Simulation summary

Q: What does PET-OMat-S (machine-learned potential) give for B2 IrAl (+1.5% biaxial strain in the (111) plane)?
A: The mean atomic volume is 14.0 Å³ per atom.

Task: estimate the PBEsol result for Pd5PbAs (P4/mmm).
Answer: mean atomic volume 16.4 Å³ per atom

Q: What does PBEsol give for NaIn2Br3 (Immm) (Imm2 order)?
A: The mean atomic volume is 31.6 Å³ per atom.

Q: What does PBEsol give for PbSnTeSe (Pmm2) (-1.5% uniaxial strain along [100])?
A: The mean atomic volume is 30.0 Å³ per atom.

Task: estimate the PET-OMat-S (machine-learned potential) result for TaIr (Pm-3m).
Answer: mean atomic volume 16.6 Å³ per atom
When TaIr (Pmma) is measured, the volume is 15.47 Å³/atom (diffraction).

Q: What does PBEsol give for In$_2$AsPS$_6$ (Pmmn)?
A: The mean atomic volume is 23.2 Å³ per atom.

Task: estimate the r2SCAN+D3(BJ) result for C$_6$F$_8$O$_4$ (P-1) (-3% uniaxial strain along [100]).
Answer: mean atomic volume 11.7 Å³ per atom

Q: What does MACE-MPA-0 (machine-learned potential) give for Al$_2$GeSe (I-42d) (at 4 GPa)?
A: The mean atomic volume is 22.9 Å³ per atom.

Q: What does MACE-MPA-0 (machine-learned potential) give for EuSrTi$_2$O$_6$ (I-42m) (at 4 GPa)?
A: The mean atomic volume is 12.0 Å³ per atom.

Task: estimate the rev-vdW-DF2 result for SnPt3S8 (C2/m) (+1.2% biaxial strain in the (100) plane).
Answer: mean atomic volume 19.5 Å³ per atom

Q: What does r2SCAN+D3(BJ) give for C$_6$N$_6$O$_3$ (P2$_1$) (at 6 GPa)?
A: The mean atomic volume is 10.2 Å³ per atom.

Task: estimate the PBEsol result for chromium(II) oxide (CrO) (P-62m) (remark: not the ground state; doubtful).
Answer: mean atomic volume 9.5 Å³ per atom

Task: estimate the rVV10 result for In$_3$Se$_4$ (R-3m).
Answer: mean atomic volume 26.5 Å³ per atom

Q: What does BEEF-vdW give for Ni$_7$Co (R-3m)?
A: The mean atomic volume is 11.2 Å³ per atom.

Q: What does PET-MAD-S 1.6 (machine-learned potential) give for TaRu$_8$ (I4/mmm)?
A: The mean atomic volume is 14.1 Å³ per atom.

Task: estimate the PBEsol result for Sc$_4$P$_3$S (Cmmm) (+0.8% biaxial strain in the (100) plane).
Answer: mean atomic volume 18.1 Å³ per atom